First-principles data

Formula	Space group	System	Functional	Remark	Result	measured
L10 FePt	P4/mmm	-	r2SCAN meta-GGA	-	volume 13.9 Å³ per atom	volume 13.70 Å³/atom (diffraction)
tetragonal SnCu8	I4/mmm, #139	(211) surface plane	r2SCAN meta-GGA	-	work function 4.40 eV	-
Ti3TaN4	Pm-3m	neutral N vacancy, N-rich	r2SCAN meta-GGA	-	defect formation energy 2.65 eV	-
Ba3NiIr2O9	P63/mmc	-	r2SCAN meta-GGA	-	bulk modulus 114 GPa	-
inverse spinel Fe2NiO4	P4_122, #91	(001) surface plane, on: cation	r2SCAN+U	-	adsorption energy of CO on a metal or metalloid ion -0.76 eV; adsorption energy of H2O on a metal or metalloid ion -0.70 eV	-
NiPt2	I4/mmm	-	r2SCAN meta-GGA	-	energy of formation -0.12 eV per atom	-
Mg2BiN	R-3m	-	r2SCAN+rVV10	-	density 6.48 g/cm³; energy above competing phases 23 meV/atom; cohesive energy 3.40 eV/atom; states at Fermi level 0.10 per eV per atom	-
Bi7RhSb24Se48	Cm	-	r2SCAN+rVV10	-	energy of formation -0.29 eV per atom	-
HfTi4N6	C2/m	-	r2SCAN meta-GGA	-	volume 10.6 Å³ per atom	-
monoclinic KGaS2O8	C2/m, #12	-	r2SCAN meta-GGA	-	energy of formation -1.77 eV per atom	-
Hf2Si	I4/mcm	(211) surface	r2SCAN meta-GGA	-	work function 4.16 eV	-
triclinic SnMn16Si15O48	P1, #1	(10-1) surface plane	r2SCAN+U	-	surface energy 0.88 J/m²	-
NaAlP2S6	Fdd2	-	r2SCAN, without spin-orbit coupling, over all directions	-	mean electron mass 0.88 electron masses	-
Sc24In7SbS48	R3	-	r2SCANh	-	calculated band gap with spin-orbit coupling 1.84 eV; density 3.43 g/cm³; energy above competing phases 48 meV/atom	-
Ag2HgSnTe3S	Cm	-	HSE06 with spin-orbit coupling	-	spin splitting at the conduction edge in HSE06 68 meV; linear coefficient of the conduction edge's spin splitting in HSE06 1.95 eV Å; share of Rashba's pattern in the conduction edge's spins in HSE06 92 %; share of the conduction edge's spins on one axis in HSE06 69 %; overall share of the conduction edge's spins on one axis in HSE06 66 %; valley splitting of the valence edge in HSE06 0.000 meV	-
Zr32IrTe31	Cm	-	r2SCAN meta-GGA	the magnetic order is undecided	largest atomic moment 0.05 μB; magnetisation 0.00 T; size of the spin polarisation at Fermi level 9 %; lead of parallel spins over the best other order 1 meV per magnetic atom	-